Calculated properties

formula, symmetry, system, measured, method, remark, result
PbHfO3, P4mm, on the lattice of PbTiO3, -, PET-OMAD-S (machine-learned potential), -, lowest ω_opt(Γ) (< 0 if imaginary) 62.56 cm^-1
AlCoNi, F-43m, -1.5% biaxial strain parallel to (001), -, GGA-PBE, -, volume 13.7 Å³/atom
L10 AuCu, P4/mmm, -, volume 14.39 Å³/atom (diffraction), EAM (force field), doubtful: it relaxed to a cell whose proportions differ from the given one's by over 8%, volume 14.1 Å³/atom
Si5GeN8, Pm, -2.4% uniaxial strain along [010], -, HSE06@PBE, -, calculated band gap 5.60 eV
AlBaHSi, P3m1, -2.4% biaxial strain parallel to (0001), unstrained AlBaHSi (P3m1): a = 4.309 Å (powder), GGA-PBEsol, -, a-axis lattice constant 4.196 Å; lattice parameter c 5.176 Å; ρ 4.069 g/cm^3; mean nearest-neighbour (NN) spacing 2.114 Å; minimum distance from H to its nearest neighbors 1.746 Å; longest H–neighbour distance in the first coordination sphere 1.746 Å
GeMnO₃ ilmenite, -, -3.6% uniaxial strain parallel to [0001], -, rigid-ion Morse (force field), -, strain-induced change in total energy 10.28 meV atom⁻¹; tension-positive uniaxial stress -8.713 GPa
TiMo3N2, Imm2, +0.75% shear strain between [010] and [100], -, PET-MAD-S 1.6 (machine-learned potential), -, strain-induced change in total energy 0.266 meV atom⁻¹; shear stress σs 0.962 GPa
ordered Al₀.₇₅In₀.₂₅N, P-43m, P-43m atomic arrangement, -, r²SCAN, -, volume 11.6 Å³/atom
In2GaAlSe6, R3, +2% uniaxial strain along [0001], -, CHGNet 0.3.0 (machine-learned potential), -, strain-induced change in total energy 0.777 meV atom⁻¹; tension-positive uniaxial stress 0.522 GPa
Nb₃W, P2/m, -, -, DFT-LDA, -, calculated band gap 0.00 eV
Al₅Ti₃, Pmmm, +3% biaxial strain parallel to (001), -, MACE-MPA-0 (machine-learned potential), -, strain-induced change in total energy 15.14 meV atom⁻¹; ⟨σ∥⟩ (tension positive) 4.658 GPa
ordered Hg₀.₅Zn₀.₅Te, R3m, under +4.5% shear between [1-100] and [0001], -, Stillinger-Weber (force field), -, strain-induced change in total energy 2.804 meV atom⁻¹; shear stress σs 0.653 GPa